Computed values

r²SCAN predicts that VRh2Pd in #123 has a plasma energy of 4.87 eV, an rms electron group velocity at EF of 3.64 ×10⁵ m/s, a λ × ρ0 of 8.37 ×10⁻¹⁶ Ω m², a lowest plasma frequency ωp of 4.74 eV, a maximum Drude plasma frequency of 5.13 eV and a product of resistivity and electron mean free path along the most favourable axis of 7.59 ×10⁻¹⁶ Ω m².

r²SCAN gives SrLaGe in Pnma a plasma energy of 1.01 eV, an rms electron group velocity at EF of 2.41 ×10⁵ m/s, a λ × ρ0 of 125 ×10⁻¹⁶ Ω m², a lowest plasma frequency ωp of 0.82 eV, a maximum Drude plasma frequency of 1.11 eV and a product of resistivity and electron mean free path along the most favourable axis of 106 ×10⁻¹⁶ Ω m².

r²SCAN predicts that LaAg3Ga in Cm has a plasma energy of 3.51 eV, an rms electron group velocity at EF of 4.77 ×10⁵ m/s, a λ × ρ0 of 21.3 ×10⁻¹⁶ Ω m², a lowest plasma frequency ωp of 3.16 eV, a maximum Drude plasma frequency of 4.01 eV and a product of resistivity and electron mean free path along the most favourable axis of 17.7 ×10⁻¹⁶ Ω m².

r²SCAN gives Zr2Co3Si4 in Cmce a plasma energy of 2.90 eV, an rms electron group velocity at EF of 3.11 ×10⁵ m/s, a λ × ρ0 of 20.9 ×10⁻¹⁶ Ω m², a lowest plasma frequency ωp of 2.31 eV, a maximum Drude plasma frequency of 3.76 eV and a product of resistivity and electron mean free path along the most favourable axis of 13.9 ×10⁻¹⁶ Ω m².

r²SCAN predicts that ScMn6Ga6 in #44 has a plasma energy of 1.75 eV, an rms electron group velocity at EF of 2.02 ×10⁵ m/s, a λ × ρ0 of 35.5 ×10⁻¹⁶ Ω m², a lowest plasma frequency ωp of 1.43 eV, a maximum Drude plasma frequency of 2.23 eV and a product of resistivity and electron mean free path along the most favourable axis of 23.2 ×10⁻¹⁶ Ω m².

r²SCAN predicts that SrCrZr2N4 in #63 has a plasma energy of 2.07 eV, an rms electron group velocity at EF of 2.53 ×10⁵ m/s, a λ × ρ0 of 33.6 ×10⁻¹⁶ Ω m², a lowest plasma frequency ωp of 1.10 eV, a maximum Drude plasma frequency of 3.07 eV and a product of resistivity and electron mean free path along the most favourable axis of 16.8 ×10⁻¹⁶ Ω m².

r²SCAN predicts that NbCrGaC in #164 has a plasma energy of 2.93 eV, an rms electron group velocity at EF of 3.42 ×10⁵ m/s, a λ × ρ0 of 20.8 ×10⁻¹⁶ Ω m², a lowest plasma frequency ωp of 1.02 eV, a maximum Drude plasma frequency of 3.51 eV and a product of resistivity and electron mean free path along the most favourable axis of 14.5 ×10⁻¹⁶ Ω m².

r²SCAN gives Sr2Pd3Sb2 in #12 a plasma energy of 3.47 eV, an rms electron group velocity at EF of 5.27 ×10⁵ m/s, a λ × ρ0 of 23.6 ×10⁻¹⁶ Ω m², a lowest plasma frequency ωp of 1.69 eV, a maximum Drude plasma frequency of 4.65 eV and a product of resistivity and electron mean free path along the most favourable axis of 14.6 ×10⁻¹⁶ Ω m².

r²SCAN predicts that Y5Ir2Pd in #140 has a plasma energy of 2.04 eV, an rms electron group velocity at EF of 2.03 ×10⁵ m/s, a λ × ρ0 of 26.7 ×10⁻¹⁶ Ω m², a lowest plasma frequency ωp of 1.88 eV, a maximum Drude plasma frequency of 2.11 eV and a product of resistivity and electron mean free path along the most favourable axis of 25.0 ×10⁻¹⁶ Ω m².

r²SCAN gives V6W5Mo in #71 a plasma energy of 7.15 eV, an rms electron group velocity at EF of 5.73 ×10⁵ m/s, a λ × ρ0 of 6.40 ×10⁻¹⁶ Ω m², a lowest plasma frequency ωp of 6.91 eV, a maximum Drude plasma frequency of 7.61 eV and a product of resistivity and electron mean free path along the most favourable axis of 5.81 ×10⁻¹⁶ Ω m².

r²SCAN predicts that BaRh5Sb2 in #71 has a plasma energy of 3.50 eV, an rms electron group velocity at EF of 3.86 ×10⁵ m/s, a λ × ρ0 of 16.9 ×10⁻¹⁶ Ω m², a lowest plasma frequency ωp of 3.17 eV, a maximum Drude plasma frequency of 3.94 eV and a product of resistivity and electron mean free path along the most favourable axis of 14.1 ×10⁻¹⁶ Ω m².

r²SCAN predicts that RuPd8 in #139 has a plasma energy of 5.65 eV, an rms electron group velocity at EF of 4.50 ×10⁵ m/s, a λ × ρ0 of 9.23 ×10⁻¹⁶ Ω m², a lowest plasma frequency ωp of 5.60 eV, a maximum Drude plasma frequency of 5.75 eV and a product of resistivity and electron mean free path along the most favourable axis of 8.76 ×10⁻¹⁶ Ω m².

r²SCAN gives SrYZn2 in #123 a plasma energy of 4.13 eV, an rms electron group velocity at EF of 4.76 ×10⁵ m/s, a λ × ρ0 of 14.7 ×10⁻¹⁶ Ω m², a lowest plasma frequency ωp of 2.17 eV, a maximum Drude plasma frequency of 4.82 eV and a product of resistivity and electron mean free path along the most favourable axis of 11.0 ×10⁻¹⁶ Ω m².

r²SCAN predicts that MgHfAgIn in P4mm has a plasma energy of 4.59 eV, an rms electron group velocity at EF of 5.65 ×10⁵ m/s, a λ × ρ0 of 13.9 ×10⁻¹⁶ Ω m², a lowest plasma frequency ωp of 4.43 eV, a maximum Drude plasma frequency of 4.90 eV and a product of resistivity and electron mean free path along the most favourable axis of 13.1 ×10⁻¹⁶ Ω m².

r²SCAN predicts that Ta2W2Ru in #139 has a plasma energy of 4.73 eV, an rms electron group velocity at EF of 4.61 ×10⁵ m/s, a λ × ρ0 of 12.1 ×10⁻¹⁶ Ω m², a lowest plasma frequency ωp of 4.25 eV, a maximum Drude plasma frequency of 4.95 eV and a product of resistivity and electron mean free path along the most favourable axis of 10.9 ×10⁻¹⁶ Ω m².

r²SCAN gives Zr2Ni2Cu2GaAl in #115 a plasma energy of 3.38 eV, an rms electron group velocity at EF of 4.10 ×10⁵ m/s, a λ × ρ0 of 18.2 ×10⁻¹⁶ Ω m², a lowest plasma frequency ωp of 3.37 eV, a maximum Drude plasma frequency of 3.40 eV and a product of resistivity and electron mean free path along the most favourable axis of 18.1 ×10⁻¹⁶ Ω m².

r²SCAN gives Ca2Rh4ZnSn3 in P-4m2 a plasma energy of 3.87 eV, an rms electron group velocity at EF of 5.23 ×10⁵ m/s, a λ × ρ0 of 17.7 ×10⁻¹⁶ Ω m², a lowest plasma frequency ωp of 3.37 eV, a maximum Drude plasma frequency of 4.10 eV and a product of resistivity and electron mean free path along the most favourable axis of 15.7 ×10⁻¹⁶ Ω m².

r²SCAN predicts that Sr2Pt3Si5 in Ibam has a plasma energy of 3.37 eV, an rms electron group velocity at EF of 5.26 ×10⁵ m/s, a λ × ρ0 of 24.3 ×10⁻¹⁶ Ω m², a lowest plasma frequency ωp of 2.89 eV, a maximum Drude plasma frequency of 3.80 eV and a product of resistivity and electron mean free path along the most favourable axis of 19.8 ×10⁻¹⁶ Ω m².

r²SCAN predicts that Y2ZrGe2 in P4/mbm has a plasma energy of 1.59 eV, an rms electron group velocity at EF of 2.00 ×10⁵ m/s, a λ × ρ0 of 44.2 ×10⁻¹⁶ Ω m², a lowest plasma frequency ωp of 1.55 eV, a maximum Drude plasma frequency of 1.61 eV and a product of resistivity and electron mean free path along the most favourable axis of 41.5 ×10⁻¹⁶ Ω m².

r²SCAN+rVV10 predicts that CaY5As6 in #12 has a plasma energy of 2.85 eV, an rms electron group velocity at EF of 5.90 ×10⁵ m/s, a λ × ρ0 of 37.3 ×10⁻¹⁶ Ω m², a lowest plasma frequency ωp of 2.82 eV, a maximum Drude plasma frequency of 2.86 eV and a product of resistivity and electron mean free path along the most favourable axis of 37.1 ×10⁻¹⁶ Ω m².

r²SCAN gives Sc4IrPd2Zn in R-3m a plasma energy of 4.57 eV, an rms electron group velocity at EF of 5.10 ×10⁵ m/s, a λ × ρ0 of 12.8 ×10⁻¹⁶ Ω m², a lowest plasma frequency ωp of 4.51 eV, a maximum Drude plasma frequency of 4.68 eV and a product of resistivity and electron mean free path along the most favourable axis of 12.5 ×10⁻¹⁶ Ω m².

r²SCAN gives Ba2RuPdGa6 in #166 a plasma energy of 2.73 eV, an rms electron group velocity at EF of 4.02 ×10⁵ m/s, a λ × ρ0 of 27.6 ×10⁻¹⁶ Ω m², a lowest plasma frequency ωp of 2.46 eV, a maximum Drude plasma frequency of 2.85 eV and a product of resistivity and electron mean free path along the most favourable axis of 25.5 ×10⁻¹⁶ Ω m².

r²SCAN+rVV10 predicts that GdCCl in C2/m has a plasma energy of 2.51 eV, an rms electron group velocity at EF of 4.35 ×10⁵ m/s, a λ × ρ0 of 36.1 ×10⁻¹⁶ Ω m², a lowest plasma frequency ωp of 0.34 eV, a maximum Drude plasma frequency of 3.09 eV and a product of resistivity and electron mean free path along the most favourable axis of 23.7 ×10⁻¹⁶ Ω m².

r²SCAN+rVV10 predicts that Eu3In2P4 in #58 has a plasma energy of 0.75 eV, an rms electron group velocity at EF of 2.05 ×10⁵ m/s, a λ × ρ0 of 193 ×10⁻¹⁶ Ω m², a lowest plasma frequency ωp of 0.42 eV, a maximum Drude plasma frequency of 1.11 eV and a product of resistivity and electron mean free path along the most favourable axis of 100 ×10⁻¹⁶ Ω m².

r²SCAN gives La3YNi4 in #25 a plasma energy of 3.62 eV, an rms electron group velocity at EF of 3.87 ×10⁵ m/s, a λ × ρ0 of 15.5 ×10⁻¹⁶ Ω m², a lowest plasma frequency ωp of 2.41 eV, a maximum Drude plasma frequency of 4.20 eV and a product of resistivity and electron mean free path along the most favourable axis of 11.7 ×10⁻¹⁶ Ω m².

r²SCAN gives MnRh3S4 in #215 a plasma energy of 1.96 eV, an rms electron group velocity at EF of 1.90 ×10⁵ m/s and a λ × ρ0 of 26.4 ×10⁻¹⁶ Ω m².

r²SCAN gives CeRu2P2 in #139 a plasma energy of 2.73 eV, an rms electron group velocity at EF of 2.86 ×10⁵ m/s, a λ × ρ0 of 21.3 ×10⁻¹⁶ Ω m², a lowest plasma frequency ωp of 2.47 eV, a maximum Drude plasma frequency of 3.19 eV and a product of resistivity and electron mean free path along the most favourable axis of 18.5 ×10⁻¹⁶ Ω m².

r²SCAN gives Sc2InP in #166 a plasma energy of 3.99 eV, an rms electron group velocity at EF of 5.22 ×10⁵ m/s, a λ × ρ0 of 16.9 ×10⁻¹⁶ Ω m², a lowest plasma frequency ωp of 3.10 eV, a maximum Drude plasma frequency of 4.37 eV and a product of resistivity and electron mean free path along the most favourable axis of 14.9 ×10⁻¹⁶ Ω m².

r²SCAN predicts that Nb3Ge in #86 has a plasma energy of 1.87 eV, an rms electron group velocity at EF of 2.05 ×10⁵ m/s, a λ × ρ0 of 30.9 ×10⁻¹⁶ Ω m², a lowest plasma frequency ωp of 1.81 eV, a maximum Drude plasma frequency of 2.00 eV and a product of resistivity and electron mean free path along the most favourable axis of 28.0 ×10⁻¹⁶ Ω m². Experimentally, Nb3Ge (Pm-3n) has a plasma energy of 4 eV (film, far-infrared transmission).

r²SCAN gives Bi2PdO4 in I4cm a plasma energy of 1.53 eV, an rms electron group velocity at EF of 3.19 ×10⁵ m/s, a λ × ρ0 of 69.3 ×10⁻¹⁶ Ω m², a lowest plasma frequency ωp of 1.38 eV, a maximum Drude plasma frequency of 1.79 eV and a product of resistivity and electron mean free path along the most favourable axis of 58.7 ×10⁻¹⁶ Ω m².

r²SCAN predicts that Ca2RhPd3Sb4 in #115 has a plasma energy of 3.89 eV, an rms electron group velocity at EF of 4.90 ×10⁵ m/s, a λ × ρ0 of 17.3 ×10⁻¹⁶ Ω m², a lowest plasma frequency ωp of 2.27 eV, a maximum Drude plasma frequency of 4.49 eV and a product of resistivity and electron mean free path along the most favourable axis of 13.2 ×10⁻¹⁶ Ω m².

r²SCAN predicts that Rh4GeSb3 in #6 has a plasma energy of 3.19 eV, an rms electron group velocity at EF of 4.27 ×10⁵ m/s, a λ × ρ0 of 23.7 ×10⁻¹⁶ Ω m², a lowest plasma frequency ωp of 2.65 eV, a maximum Drude plasma frequency of 3.86 eV and a product of resistivity and electron mean free path along the most favourable axis of 18.2 ×10⁻¹⁶ Ω m².